First-principles data

Fe3Si (Pm-3m); CHGNet 0.3.0 (machine-learned potential); arithmetic mean of the Voigt and Reuss shear moduli: 33.41 GPa; VRH-averaged elastic modulus E: 85.43 GPa; C11: 74.43 GPa; C12: 59.15 GPa; C44: 78.51 GPa; νH: 0.278; vs lab value: Fe3Si (Fm-3m): shear modulus 88 GPa (experimental value quoted from Rausch and Kayser), Young's modulus 203.07 GPa
WMo3N4 (P-3m1); PET-OMAD-S (machine-learned potential) (remark: without LO-TO splitting); highest Γ-point phonon frequency: 619 1/cm